{"compound": "TaB3", "space_group": "R-3m", "method": "DFT (PBE)", "cell volume per atom [Å^3/atom]": 9.0}
{"compound": "CdGdPd", "space_group": "P-62m", "method": "DFT (PBE)", "cell volume per atom [Å^3/atom]": 22.5, "experiment": "volume 21.67 Å³/atom (diffraction)"}
{"compound": "Al2Ir", "space_group": "I4/mmm", "method": "r2SCAN meta-GGA", "magnetic moment [Bohr magnetons per atom]": 0.00}
{"compound": "NbPS", "space_group": "Immm", "method": "r2SCAN meta-GGA", "magnetic moment [Bohr magnetons per atom]": 0.00}
{"compound": "NaPt3O6", "space_group": "Cmmm", "method": "r2SCAN meta-GGA", "magnetic moment [Bohr magnetons per atom]": 0.06}
{"compound": "BrNaO3", "space_group": "P213", "method": "DFT (PBE)", "magnetic moment [Bohr magnetons per atom]": 0.00}
{"compound": "GeOsP4", "space_group": "C2/c", "method": "r2SCAN meta-GGA", "magnetic moment [Bohr magnetons per atom]": 0.00}
{"compound": "GeO6SiTi", "space_group": "I212121", "method": "HSE06 hybrid DFT", "calculated smallest direct gap [eV]": 6.06, "D_calc [g/cm3]": 3.36}
{"compound": "CrNiRh", "space_group": "C2/c", "method": "r2SCAN meta-GGA", "ΔEf [eV/atom]": -0.04}
{"compound": "BiIn2Na3Sn2", "space_group": "Cmcm", "method": "DFT-LDA", "D_calc [g/cm3]": 5.59, "electronic density of states at the Fermi level N(EF) [per eV per atom]": 0.175}
{"compound": "AgScSe2", "space_group": "R-3m", "method": "GW (G₀W₀@r²SCAN)", "calculated VBM–CBM gap [eV]": 2.20}
{"compound": "K4MgSb2", "space_group": "R-3m", "method": "HSE06 hybrid DFT", "ΔEf [eV/atom]": -0.48}
{"compound": "Cr3CsS2Se3", "space_group": "P21/m", "method": "DFT (PBE)", "D_calc [g/cm3]": 4.96, "energy relative to competing phases [meV/atom]": -5, "atomization energy per atom [eV/atom]": 3.76}
{"compound": "NiP2", "space_group": "P21/c", "method": "HSE06 hybrid DFT", "calculated VBM–CBM gap [eV]": 0.00, "experiment": "NiP2 (C2/c): optical gap 0.73 eV (300 K, direct)"}
{"compound": "CaFe2O4", "space_group": "P21/m", "method": "r²SCAN+U", "largest atomic magnetic moment [μ_B]": 4.00, "saturation magnetisation μ_0M_s [T]": 0.00, "energy by which FM order is favored over the best competing order [meV per magnetic atom]": -1, "experiment": "CaFe2O4 (Pnma): ordered moment 4 μB (for Fe, 4.2 K)"}
{"compound": "As2CaIr2", "space_group": "P4/nmm", "method": "r²SCAN+rVV10", "magnetic moment [Bohr magnetons per atom]": 0.00}
{"compound": "O12Sc2W3", "space_group": "R32", "method": "r2SCAN meta-GGA", "cell volume per atom [Å^3/atom]": 18.7, "experiment": "O12Sc2W3 (Pbcn): volume 18.19 Å³/atom (150 K, diffraction)"}
{"compound": "Nb2FeC", "space_group": "P63/mmc", "system": "no spin", "method": "r2SCAN meta-GGA", "D_calc [g/cm3]": 8.01, "atomization energy per atom [eV/atom]": 6.32, "electronic density of states at the Fermi level N(EF) [per eV per atom]": 1.074}
{"compound": "BaLaCo2O6", "space_group": "P42/mmc", "method": "r2SCAN meta-GGA", "largest atomic magnetic moment [μ_B]": 2.63, "saturation magnetisation μ_0M_s [T]": 0.50, "energy by which FM order is favored over the best competing order [meV per magnetic atom]": 20, "experiment": "Ba0.5La0.5CoO3 (P4/mmm): saturation moment per atom 0.3 μB (5 K, SQUID magnetometry)"}
{"compound": "ordered Rb3I1.5Cl0.5", "space_group": "R-3c", "method": "r²SCAN+rVV10", "magnetic moment [Bohr magnetons per atom]": 0.00}
{"compound": "As2STe2", "space_group": "C2", "method": "rev-vdW-DF2", "D_calc [g/cm3]": 5.20, "energy relative to competing phases [meV/atom]": 76}
{"compound": "MnHfF6", "space_group": "Fm-3m", "method": "r²SCAN+U", "cell volume per atom [Å^3/atom]": 17.4}
{"compound": "HNTh", "space_group": "F-43m", "method": "r²SCANh", "magnetic moment [Bohr magnetons per atom]": 0.00}
{"compound": "SrHf(BO3)2", "space_group": "R-3", "method": "G0W0 with the Bethe-Salpeter equation (from r²SCAN)", "G0W0-BSE energy of the first direct exciton [eV]": 7.06, "calculated electron–hole binding energy counted in the optical gap E_opt [eV]": 1.19}